crystal & space group & case & experimental value & theory & remark & atomic volume [Å3/atom] \\
\hline
Y₄PSe₂S & P2/m & - & - & r2SCAN meta-GGA & - & 23.0 \\
PdNiSrGeSi & Pma2 & - & - & GGA-PBEsol & - & 17.5 \\
Au₂GeS₃ & Imm2 & - & - & MS-PBEl & doubtful: it relaxed to a cell whose proportions differ from the given one's by over 8% & 24.0 \\
Mg₃Sr₃SeTeS₄ & C2 & - & - & PET-MAD-S 1.6 (machine-learned potential) & - & 24.4 \\
NiCu2Sn4 & R-3m & - & - & r2SCAN meta-GGA & - & 19.5 \\
PBr2 & P-1 & - & - & PET-OMAD-S+D3(BJ) (machine-learned potential) & - & 26.8 \\
TaMn₂CoO₆ & P1 & - & - & SevenNet-0 (machine-learned potential) & - & 11.6 \\
SnInMgP & P4mm & - & - & GGA-PBEsol & - & 24.8 \\
α-cristobalite GeO₂ & P4₁2₁2 & -2% strain applied along the [100] axis & unstrained GeO2 (P42/mnm): volume 9.26 Å³/atom (diffraction) & r2SCAN meta-GGA & - & 14.5 \\
C15 NbCo2 & Fd-3m & - & volume 12.95 Å³/atom (diffraction) & r2SCAN meta-GGA & - & 12.4 \\
Rh4NiAl5 & P4/mmm & - & - & r2SCAN+rVV10 & - & 12.8 \\
C₂CuN₂Se₂ & C2/m & - & - & DFT-LDA & - & 16.5 \\